{"formula": "MgO6PtSc2", "sg": "R-3, no. 148", "xc": "r2SCAN", "remark": "without LO-TO splitting", "top zone-centre optical mode [cm-1]": 677}
{"formula": "rhodochrosite (CMnO3)", "sg": "R-3c, no. 167", "xc": "r2SCAN+U", "remark": "without LO-TO splitting", "top zone-centre optical mode [cm-1]": 1425, "measured": "highest zone-centre phonon 1419 cm⁻¹ (rhodochrosite (calcite type), 300 K, Raman spectroscopy)"}
{"formula": "gamma′-AlCu3", "xc": "r2SCAN", "remark": "without LO-TO splitting", "top zone-centre optical mode [cm-1]": 317}
{"formula": "BBiNi2O10P2", "sg": "P21/m, no. 11", "xc": "r2SCAN+U", "remark": "without LO-TO splitting", "top zone-centre optical mode [cm-1]": 1176}
{"formula": "NH4TcO4", "sg": "I41/a", "xc": "r2SCAN+rVV10", "remark": "without LO-TO splitting", "top zone-centre optical mode [cm-1]": 3371}
{"formula": "GeSe4Y2", "sg": "Fd-3m, no. 227", "xc": "r2SCAN+rVV10", "remark": "without LO-TO splitting", "top zone-centre optical mode [cm-1]": 228}
{"formula": "CaFeO7P2", "sg": "P-1, no. 2", "xc": "r2SCAN+U", "remark": "without LO-TO splitting", "top zone-centre optical mode [cm-1]": 1172}
{"formula": "AgGeInSe4", "sg": "I-4, no. 82", "xc": "r2SCAN+rVV10", "remark": "without LO-TO splitting", "top zone-centre optical mode [cm-1]": 277}
{"formula": "In2MoO8Sb", "sg": "Cmmm, no. 65", "xc": "r2SCAN+U", "remark": "without LO-TO splitting", "top zone-centre optical mode [cm-1]": 785}
{"formula": "LiN8NdP4", "sg": "Pnma, no. 62", "xc": "r2SCAN", "remark": "without LO-TO splitting", "top zone-centre optical mode [cm-1]": 1225}
{"formula": "Na2Se2", "sg": "P63/mmc, no. 194", "xc": "r2SCAN+rVV10", "remark": "without LO-TO splitting", "top zone-centre optical mode [cm-1]": 252}
{"formula": "ordered BeGeAs1.5P0.5", "sg": "C2, no. 5", "xc": "r2SCAN", "remark": "without LO-TO splitting", "top zone-centre optical mode [cm-1]": 569}
{"formula": "epsilon-S3Tm2", "xc": "r2SCAN", "remark": "without LO-TO splitting", "top zone-centre optical mode [cm-1]": 341}
{"formula": "BaN3Ni", "sg": "C2/m, no. 12", "xc": "r2SCAN", "remark": "without LO-TO splitting", "top zone-centre optical mode [cm-1]": 2002}
{"formula": "Mg2SeS", "sg": "R-3m", "xc": "r2SCAN", "remark": "without LO-TO splitting", "top zone-centre optical mode [cm-1]": 350}
{"formula": "Cs3Ag(PO4)2", "sg": "C2/m", "xc": "r2SCAN", "remark": "has imaginary modes; without LO-TO splitting", "top zone-centre optical mode [cm-1]": 1161}
{"formula": "Ca2MnO6Ta", "sg": "P21/m, no. 11", "xc": "r2SCAN+U", "remark": "without LO-TO splitting", "top zone-centre optical mode [cm-1]": 877}
{"formula": "cubic double perovskite Ba2MgO6Re", "xc": "r2SCAN", "remark": "has imaginary modes; without LO-TO splitting", "top zone-centre optical mode [cm-1]": 789}
{"formula": "Cr2O6ScV", "sg": "R3, no. 146", "xc": "r2SCAN+U", "remark": "without LO-TO splitting", "top zone-centre optical mode [cm-1]": 671}
{"formula": "KNa2O9P3", "sg": "P-1, no. 2", "xc": "r2SCAN", "remark": "without LO-TO splitting", "top zone-centre optical mode [cm-1]": 1310}
{"formula": "Na4Ga3Si3O12Br", "sg": "P-43n", "xc": "r2SCAN", "remark": "without LO-TO splitting", "top zone-centre optical mode [cm-1]": 1055}
{"formula": "A15 AlNb3", "sg": "Pm-3n, no. 223", "xc": "r2SCAN", "remark": "has imaginary modes; without LO-TO splitting", "top zone-centre optical mode [cm-1]": 297}
{"formula": "benitoite-type BaO9Si3Sn", "xc": "r2SCAN", "remark": "without LO-TO splitting", "top zone-centre optical mode [cm-1]": 1124}
{"formula": "Fe2(PO4)3", "sg": "R-3c", "xc": "r2SCAN+U", "remark": "without LO-TO splitting", "top zone-centre optical mode [cm-1]": 1062}
{"formula": "NaGdRe4O16·4H2O", "sg": "P-4n2, no. 118", "xc": "r2SCAN", "remark": "without LO-TO splitting", "top zone-centre optical mode [cm-1]": 3622}
{"formula": "antifluorite Li2Se", "xc": "r2SCAN", "remark": "without LO-TO splitting", "top zone-centre optical mode [cm-1]": 350}
{"formula": "Hf2S6Zr", "sg": "C2/m, no. 12", "xc": "r2SCAN+rVV10", "remark": "without LO-TO splitting", "top zone-centre optical mode [cm-1]": 337}
{"formula": "CaLa3VO8", "sg": "Cmcm", "xc": "r2SCAN", "remark": "has imaginary modes; without LO-TO splitting", "top zone-centre optical mode [cm-1]": 856}
{"formula": "Ba2F2Te2Zn", "sg": "P-4m2, no. 115", "xc": "r2SCAN+rVV10", "remark": "without LO-TO splitting", "top zone-centre optical mode [cm-1]": 264}
{"formula": "MnNiO7P2", "sg": "C2, no. 5", "xc": "r2SCAN+U", "remark": "without LO-TO splitting", "top zone-centre optical mode [cm-1]": 1120}
{"formula": "Ag2F6Te", "sg": "P42/mnm, no. 136", "xc": "r2SCAN", "remark": "has imaginary modes; without LO-TO splitting", "top zone-centre optical mode [cm-1]": 492}
{"formula": "Ca3Al2Si3O12", "sg": "Ia-3d", "xc": "r2SCAN", "remark": "without LO-TO splitting", "top zone-centre optical mode [cm-1]": 1008}